(110) Heusler Co2NbAl surface in Fm-3m; r2SCAN+rVV10; surface energy 2.91 J/m2
chalcopyrite CdSnSb2; r²SCAN; shear modulus 20 GPa; Young's modulus 52 GPa
RhSnTe in P21/c; r²SCAN; bulk modulus 102 GPa
Rb2PO3F in Pnma; HSE; calculated least direct gap 6.24 eV
Y2GaAs in Cmcm; r2SCAN with spin-orbit coupling; inversion energy by r2SCAN (negative if inverted) -2.23 eV
TiMo7 in Im-3m; r²SCAN; bulk modulus 254 GPa
(10-17) Mn5Co2 surface in R-3m; r²SCAN; work function 4.50 eV
(100) Y12Ni6Pb surface in Im-3, without spin polarization; GGA-PBEsol; surface energy 1.27 J/m2
La5Ge6 in Cmmm; r²SCAN; energy of formation -0.88 eV/atom
Ni3Ir13 in Amm2; r²SCAN; largest atomic moment 0.83 μB; magnetisation 0.00 T; size of the spin polarisation at Fermi level 0.00 %; lead of parallel spins over the best other order -8 meV per magnetic atom
NiRhAs in P4/nmm; r²SCAN; volume 14.1 Å³/atom; vs experiment: volume 12.93 Å³/atom (diffraction)
Ca3Sn in Pnma; r²SCAN; net moment 0.00 μB/atom
Sn5Se6 in C2/m, (51-1) surface; r2SCAN+rVV10; work function 4.75 eV
Ti4Sn in Imma; r²SCAN; net moment 0.00 μB/atom
(102) LaPdCuGa2 surface in P4/nmm; r²SCAN; surface energy 1.23 J/m2
BaNiGe in Pnma; r²SCAN; volume 25.2 Å³/atom; vs experiment: volume 25.03 Å³/atom (293 K, diffraction)